Calculated properties

compound, space group, case, method, remark, result, expt.
2H-S₂W, -, [0001]–[112̄0] shear strain: +3.6%, HSE06+D3(BJ), -, calculated band gap Eg 1.56 eV, unstrained S2W (P63/mmc): band gap 1.3 eV (approximate)
cubic HHf₃Sn, #221, -, BEEF-vdW, -, wavenumber of the lowest-lying optical phonon at the Brillouin zone centre (negative if imaginary) 118.9 cm^-1, -
tetragonal CuHfNiSi₂, #119, -, PBEsol, -, wavenumber of the lowest-lying optical phonon at the Brillouin zone centre (negative if imaginary) 135.3 cm^-1, -
orthorhombic MoTaW₂, #71, under 16 GPa, TM, -, atomic volume 15.4 Å³/atom, -
rhombohedral BiNaSe₂, #160, -, RPA@r²SCAN, -, heat of formation -0.81 eV atom⁻¹, -
trigonal In₃P₂, #164, -, PBEsol, doubtful: the cell is unstable against strain in DFT, C11 54.45 GPa; C12 90.87 GPa; C13 39.41 GPa; C33 38.88 GPa; C44 33.89 GPa, -
orthorhombic MoS₂Se₆W₃, #25, -, SCAN+rVV10, doubtful: it includes the strain energy of another functional's geometry, heat of formation -0.65 eV atom⁻¹, -
SrBi2O6, P-31m, +4.5% biaxial strain in the (10-10) plane, PET-MAD-S 1.6 (machine-learned potential), -, wavenumber of the lowest-lying optical phonon at the Brillouin zone centre (negative if imaginary) 76.27 cm^-1, -
monoclinic O₆Ta₂Zn, #5, -, WC, -, atomic volume 12.3 Å³/atom, O6Ta2Zn (Pbcn): volume 11.32 Å³/atom (diffraction)
monoclinic ClIK, #8, -, HISS, -, B0 8 GPa, -
monoclinic F₄Se₃TeY₄, #8, -, PBEsol, doubtful, mean high-frequency relative permittivity 6.384; directionally averaged long-wavelength refractive index 2.527, -
Al3BN2P2, P-4m2, at 8 GPa, PBEsol, doubtful: the gap is so narrow that the bands may be crossed or inverted, calculated Eg (direct) 0.261 eV, -
orthorhombic AlAs₅In₄, #44, -, SevenNet-l3i5 (machine-learned potential), -, wavenumber of the lowest-lying optical phonon at the Brillouin zone centre (negative if imaginary) 46.81 cm^-1, -
K3HF2, P-3m1, -, LDA, -, B0 32 GPa, -
monoclinic Pt₅Ta, #10, -, HSE06, -, density of states within about 0.4 eV of the Fermi energy 0.543 states/eV per atom, -
B7NP6, I-4m2, -, PBEsol, without LO-TO splitting, maximum zone-center phonon frequency (no LO-TO splitting) 860 cm^-1, -